CsHSe (space group P21/m) by vdW-DF2 -> average electron effective mass 0.34 m₀
C20H13Br2As (space group P-1) by CAM-B3LYP -> calculated smallest direct gap 6.755 eV
TiZr₃Se₈ (space group Cmmm) by r²SCAN (remark: doubtful: the gap is so narrow that the bands may be crossed or inverted) -> calculated energy band gap 0.14 eV
V₂Nb₂Ti₃N₇ (space group R3m) by PET-MAD-S 1.6 (machine-learned potential) -> formation energy from the elements -1.52 eV atom⁻¹
PtSnHfTe₆ (space group P3m1), at 1.5 GPa by HSE06+D3(BJ) -> calculated energy band gap 0.00 eV
HgZn₄SeTe₄ (space group P1), +2.4% biaxial strain in the (001) plane by HSE -> unit-cell parameter a 6.288 angstrom, b 7.681 angstrom, length of lattice vector c 7.411 angstrom, crystallographic density D_x 5.896 g/cm³, mean nearest-neighbor separation 2.613 angstrom, shortest Te–neighbor distance in the first coordination shell 2.662 angstrom
Ni by r²SCAN -> magnetization M 0.74 Bohr magnetons per atom [experiment: saturation moment per atom 0.6 μB (bulk)]
In₄Ga₃As₄Sb₃ (space group R3m), +2% biaxial strain in the (0001) plane by SOGGA11 -> elastic strain energy 6.744 meV per atom, mean biaxial stress (tension positive) 1.860 GPa
Ga₄AuAgPt₂ (space group Pm) by HSE -> calculated energy band gap 0.00 eV
V₂CaO₆ (space group C2/m) by r²SCAN -> shortest Ca–neighbor distance in the first coordination shell 2.329 angstrom, longest Ca–X distance (X = first-shell neighbor) 2.357 angstrom
Ga₂CdZnBa (space group Imm2) by r2SCAN+SOC -> average volume per atom 23.5 Å³ per atom
D019 GaFe₃ (space group P6₃/mmc), spins parallel by LDA (VWN) -> N(E) within ~0.2 eV of E_F 0.876 states/eV per atom, spin polarization ratio near the Fermi energy 21.12 %, largest on-site spin moment 2.048 μ_B [experiment: GaFe3 (Fm-3m): ordered moment 1.7 μB (for Fe)]
RhAuO₂ (space group P6₃/mmc) by LDA -> average electron effective mass 0.55 m₀
Pt₄Cr (space group I4/m) by SevenNet-l3i5 (machine-learned potential) (remark: not the ground state; without LO-TO splitting) -> highest-frequency Γ mode without LO–TO splitting 195 cm-1
SbAs₅S₃Se₆ (space group Cm), +1.5% uniaxial strain along [100] by r2SCAN+D3(BJ) -> unit-cell parameter a 6.628 angstrom, b 11.24 angstrom, length of lattice vector c 9.670 angstrom, crystallographic density D_x 5.045 g/cm³, mean nearest-neighbor separation 2.468 angstrom, shortest S–neighbor distance in the first coordination shell 2.390 angstrom
PdPtFe₆ (space group Fm3̄m) by PBEsol+DMFT -> long-time d-shell moment in the paramagnet (maximum over sites) 2.043 μ_B, largest instantaneous d-shell magnetic moment 2.516 μ_B
InScLa₂O₆ (space group P2₁/c), at 3 GPa by r2SCANh -> calculated smallest direct gap 5.335 eV
alpha-SnSe (space group Pnma) by LDA -> calculated energy band gap 0.56 eV [experiment: band gap 0.88 eV (B29)]
CdPb₂Br₆ (space group P3̄1m) by r2SCAN+rVV10 -> crystallographic density D_x 5.556 g/cm³, mean nearest-neighbor separation 2.858 angstrom, unit-cell parameter a 7.401 angstrom, length of lattice vector c 6.340 angstrom, mean distance between the bromine site and the 3 closest atoms 2.959 angstrom
HgFe₄Ta (space group F4̄3m) by MACE-MPA-0 (machine-learned potential) -> Voigt–Reuss–Hill shear modulus 84.17 GPa, isotropic Young's modulus in the Voigt–Reuss–Hill (VRH) scheme 222.5 GPa, C11 306.5 GPa, C12 158.6 GPa, C44 91.77 GPa, Hill-averaged Poisson ratio 0.322
Ti₃Te₄ (space group R3̄), +1% biaxial strain in the (0001) plane by r²SCAN -> unit-cell parameter a 10.88 angstrom, length of lattice vector c 11.89 angstrom, crystallographic density D_x 5.346 g/cm³, mean nearest-neighbor separation 2.713 angstrom, shortest Te–neighbor distance in the first coordination shell 2.709 angstrom, longest Te–X distance (X = first-shell neighbor) 2.885 angstrom
HgCd₃Te₄ (space group Pm3̄m) by rMS-RPBEl -> formation energy from the elements -0.21 eV atom⁻¹
3R-ScAgO₂ by GGA-PBEsol -> average volume per atom 13.5 Å³ per atom
CoFe₄Se₈ (space group C2/m) by PET-OMat-S (machine-learned potential) -> bulk elastic modulus 66 GPa
NaAgF2 (space group Pmma) by SevenNet-0 (machine-learned potential) -> Voigt–Reuss–Hill shear modulus 11.81 GPa, isotropic Young's modulus in the Voigt–Reuss–Hill (VRH) scheme 32.45 GPa, Hill-averaged Poisson ratio 0.374, polycrystalline longitudinal sound velocity 3.517 km s⁻¹, polycrystalline transverse sound velocity 1.579 km s⁻¹, θ_D from elastic constants 216.0 K
NiCo2 (space group Fd-3m), on the lattice of RhCo2 by PBEsol+DMFT -> calculated energy band gap 0.00 eV
Ru₅CrSi₄ (space group P4/mmm) by PBEsol+DMFT (remark: not the ground state) -> long-time d-shell moment in the paramagnet (maximum over sites) 1.986 μ_B, largest instantaneous d-shell magnetic moment 2.768 μ_B, ratio of the quasiparticle effective mass to the band mass 2.758
Ir₃Ru₂NiBa₃As₆ (space group F222), -1.2% biaxial strain in the (100) plane by HSE -> calculated energy band gap 0.00 eV
In₂Au₃PdCa₂ (space group P3m1), +1% biaxial strain in the (0001) plane by MACE-MPA-0 (machine-learned potential) -> average volume per atom 22.8 Å³ per atom
Zn₂Sb₂O₇ (space group C2/m) by GGA-PBEsol -> hole conductivity effective mass (directional harmonic mean) 2.657 m₀
Pb₂GeTe₄ (space group P2₁/m) by r²SCAN -> average volume per atom 34.6 Å³ per atom
In₂Al₅P₃Bi₄ (space group R3m) by GGA-PBEsol -> average volume per atom 28.1 Å³ per atom